Computed values

[r²SCAN] HfS2, freestanding sheet: ionization potential (IP) = 6.75 eV
[SevenNet-l3i5 (machine-learned potential)] Be5Fe2Al4 (space group C2/m), -3.6% biaxial strain in the (001) plane: cell volume per atom = 10.9 Å3/atom
[GGA-PBEsol] ordered In0.5Ga0.5Te, freestanding sheet: average in-plane Young's modulus of the sheet = 49.63 N/m
[GGA-PBE] ZrSiO4 (space group P-421m): calculated minimum direct energy gap = 2.734 eV
[r²SCAN] MgZrO3 (space group Amm2) (remark: doubtful: it includes the strain energy of another functional's geometry): formation energy per atom = -3.02 eV/atom
[GGA-PBEsol] MoNbTi2O8 (space group C2/m), at 2 GPa: cell volume per atom = 10.8 Å3/atom
[DFT-LDA] h-BN (space group P63/mmc, No. 194), ε_biax = -3% in the (0001) plane: calculated minimum direct energy gap = 3.668 eV; vs experiment: BN (hexagonal (h-BN), P63/mmc): smallest direct gap = 6.4 eV (film, 300 K, photocurrent spectroscopy)
[GGA-PBEsol] ZnCd2Te3 (space group Imm2, No. 44), ε_biax = -3% in the (010) plane: electron band mass = 0.07 m₀
[HSE] 4H-GeC: calculated minimum direct energy gap = 4.402 eV
[GGA-PBEsol] AlInPAs (space group Pmm2, No. 25), at 0.5 GPa: cell volume per atom = 23.8 Å3/atom
[r²SCAN] MoSiC2 (space group P3m1, No. 156), ε_biax = +2% in the (10-10) plane: lattice constant c = 5.654 Å, D_calc = 5.151 g/cc, avg. NN distance r_NN = 1.943 Å, shortest Si–neighbor distance in the first coordination shell = 1.881 Å, longest center-to-vertex distance in the Si coordination polyhedron = 1.975 Å, out-of-plane strain normal to (10-10) = -1.292 %
[GGA-PBE] VTa3Se10 (space group Pmm2, No. 25): net magnetic moment μ = 0.06 Bohr magnetons per atom
[r²SCAN] TaTiCSi (space group R3m, No. 160): density of electronic states g(E) within roughly 0.2 eV on either side of the Fermi level = 0.554 states/eV per atom, mean carrier speed at the Fermi energy = 4.681 10⁵ m/s
[GGA-PBE] Y2O3 (space group R-3c, No. 167), -2.4% (11-20) biaxial strain, out-of-plane dimension fixed: energy relative to the unstrained structure = 17.37 meV/atom, average in-plane stress (σ_xx + σ_yy)/2 (tensile > 0) = -7.907 GPa
[LAK] AgCuAuSn (space group F-43m): density of electronic states g(E) within roughly 0.2 eV on either side of the Fermi level = 0.220 states/eV per atom, mean carrier speed at the Fermi energy = 12.00 10⁵ m/s
[MACE-MPA-0 (machine-learned potential)] WTiO4 (space group Pmn21), at 2 GPa (remark: doubtful: it relaxed to a cell whose proportions differ from the given one's by over 8%): cell volume per atom = 11.5 Å3/atom